Computed values

Formula & Symmetry & System & Functional & Remark & Result & experiment \\
\hline
MgC2 & P42/mnm & Ru substituting for Mg, 25% Ru & HSE06 hybrid DFT & doubtful: the moment doesn't fit the electron count, so bands are partly filled on this k-mesh & calculated highest occupied to lowest unoccupied eigenvalue gap 0.000 eV; total magnetization of the cell 0.667 Bohr magnetons; max. atomic spin moment m$_s$ 0.675 Bohr magnetons & - \\
Ti2Hf3C3N2 & R3m & neutral C vacancy (site 3 of 3), 40-atom cell & BEEF-vdW & - & D(E) averaged from about 0.4 eV below to about 0.4 eV above E$_F$ 0.292 states/eV per atom & - \\
FeGaAl & I4mm & - & SevenNet-l3i5 (machine-learned potential) & - & formation energy -0.28 eV per atom & - \\
Rh$_6$SnSb & No. 225 & In$_{\mathrm{Sn}}$, 1/4 substitution & r2SCAN meta-GGA & - & substitution energy E$_{sub}$ 0.43 eV & - \\
Ra$_2$AsI & No. 166 & V$_{\mathrm{I}}^{×}$, 28-atom supercell & r2SCAN meta-GGA & - & mean outward relaxation of the nearest neighbours around the defect -0.019 angstrom; max. displacement of host atoms 0.020 angstrom & - \\
Ta$_2$Mo$_4$B$_3$C & No. 38 & - & rSCAN & - & D(E) averaged from about 0.4 eV below to about 0.4 eV above E$_F$ 0.503 states/eV per atom & - \\
Na$_2$AgSbCl$_6$ & No. 146 & V$_{\mathrm{Na}}^{×}$ (site 1 of 2), 40-atom supercell & r2SCAN meta-GGA & - & mean outward relaxation of the nearest neighbours around the defect 0.086 angstrom; max. displacement of host atoms 0.170 angstrom & - \\
Ag$_8$Cu & - & film, in (001) orientation,, approx. thickness: 11 Å, orientation: {311} (parent cubic basis), substitution: Au for outermost Ag & AM05 & - & D(E) averaged from about 0.2 eV below to about 0.2 eV above E$_F$ 0.265 states/eV per atom & - \\
Na2MgSnSe4 & I-4 & - & HISS & - & calculated smallest valence-to-conduction band gap at the same k-point 3.063 eV & - \\
TiHf$_2$NbC$_4$(11$\bar{2}$0) surface & No. 160 & 8.0 Å thick layer & AM05 & - & calculated band gap E$_g$ 0.00 eV & - \\
Ti2Si2MoC5 & R3m & neutral Ti-on-Si antisite (site 2 of 2), 40-atom cell, from the pure elements & WC & doubtful: it includes the strain energy of another functional's geometry & defect formation energy 0.09 eV & - \\
Ca$_5$Y$_3$S$_8$ & No. 166 & V$_{\mathrm{Ca}}^{×}$ (site 2 of 3), 32-atom supercell & TM & - & D(E) averaged from about 0.4 eV below to about 0.4 eV above E$_F$ 0.239 states/eV per atom & - \\
HfIr2Zn & Fm-3m & (110) surface, 11.0 Å film & PET-OMat-S (machine-learned potential) & - & specific surface energy 1.90 J m⁻² & - \\
Ca$_3$InO & No. 221 & - & LDA (VWN) & - & D(E) averaged from about 0.4 eV below to about 0.4 eV above E$_F$ 0.562 states/eV per atom & - \\
HgIn$_4$As$_4$Se(11$\bar{2}$0) surface & No. 160 & 8.6 Å thick layer & r2SCAN meta-GGA & - & calculated band gap E$_g$ 1.19 eV & - \\
Rh$_3$NiGa$_2$ & No. 123 & - & DFT (PBEsol) & - & magnetic moment per atom 0.25 μB/atom & - \\
RuCoCu$_2$Al$_5$ & No. 44 & - & PET-OMat-S (machine-learned potential) & - & atomic volume 15.9 Å³ per atom & - \\
ZrCo$_4$Ge$_6$(100) surface & No. 121 & 9.2 Å thick layer & DFT (PBEsol) & - & D(E) averaged from about 0.2 eV below to about 0.2 eV above E$_F$ 0.687 states/eV per atom & - \\
sodium iodate(100) surface & No. 62 & 9.6 Å thick layer & HSE06 hybrid DFT & - & average nearest-neighbor distance 1.916 angstrom; film thickness measured between the outermost atomic centers 8.473 angstrom; shortest interatomic distance 1.793 angstrom & - \\
MgNi$_2$Si$_2$ & No. 139 & Zn$_{\mathrm{Si}}$, 1/10 substitution & HSEsol & - & D(E) averaged from about 0.4 eV below to about 0.4 eV above E$_F$ 0.348 states/eV per atom & - \\
Ti$_2$GaC & No. 160 & - & r2SCAN+SOC & - & calculated band gap E$_g$ 0.00 eV & - \\
GaAl$_5$As$_5$Sb & No. 156 & Se$_{\mathrm{Sb}}$, 1/4 substitution & r2SCAN meta-GGA & - & lattice constant a 4.061 angstrom; unit cell dimension c 19.91 angstrom; avg. dopant–NN distance (4 neighbors) 2.575 angstrom; volumetric strain based on volume per atom -0.769 % & - \\
LaAg2Si2 & I4/mmm & Al substituting for Si, 1 in 10 & r2SCAN meta-GGA & - & lattice constant a 4.316 angstrom; unit cell dimension c 10.69 angstrom; avg. dopant–NN distance (5 neighbors) 2.580 angstrom; volumetric strain based on volume per atom 0.664 % & - \\
ZrWSi & No. 62 & - & DFT-LDA & doubtful: it includes the strain energy of another functional's geometry & formation energy -0.69 eV per atom & - \\
Sc$_2$Ga$_3$AlN$_6$ & No. 65 & - & DFT (PBEsol) & - & lowest ω$_{opt}$(Γ) (< 0 if imaginary) 122.0 cm-1 & - \\
ScPt$_3$Ga$_3$(0001) surface & No. 148 & 11.7 Å thick layer & HSE06 hybrid DFT & - & electron work function 2.90 eV & - \\
theta-Al2Cu & I4/mcm & - & r2SCAN+D3(BJ) & - & D(E) averaged from about 0.2 eV below to about 0.2 eV above E$_F$ 0.319 states/eV per atom & - \\
Sc5In3N8 & P4mm & S substituting for N (site 8 of 8), 3.12% S & r2SCAN+D3(BJ)-ATM & doubtful & total magnetization of the cell 0.111 Bohr magnetons; max. atomic spin moment m$_s$ 0.018 Bohr magnetons & - \\
dihafnium sulfide & No. 164 & - & PET-MAD-S 1.6 (machine-learned potential) & - & arithmetic mean of the Voigt and Reuss shear moduli 79.41 GPa; aggregate Young's modulus Y (VRH) 195.6 GPa; c$_{11}$ 219.4 GPa; c$_{12}$ 62.77 GPa; c$_{13}$ 78.36 GPa; c$_{33}$ 213.8 GPa & - \\
Co$_2$Al$_3$ & No. 139 & - & DFT (PBEsol) & - & bulk modulus B 161 GPa & - \\
lonsdaleite elemental silicon(10$\bar{1}$1) surface & - & slab thickness 7.3 Å, H-passivated & GLLB-SC & - & calculated band gap E$_g$ 1.80 eV & bulk Si (4-layer polytype, P63/mmc): band gap 1.2 eV (optical transmission) \\
Cu$_4$ZnCdO$_8$ & No. 216 & - & SevenNet-l3i5 (machine-learned potential) & - & arithmetic mean of the Voigt and Reuss shear moduli 24.94 GPa; aggregate Young's modulus Y (VRH) 70.65 GPa; maximum phonon frequency at Γ (simulation cell) 601.3 cm-1; ΔH$_{mix}$ relative to Cu$_2$ZnO$_4$ (Fd$\bar{3}$m) and Cu$_2$CdO$_4$ (Fd$\bar{3}$m) 11.73 meV atom⁻¹; Poisson's ratio from the Hill-averaged bulk and shear moduli 0.416; longitudinal acoustic velocity (polycrystalline average) 5.419 km s⁻¹ & - \\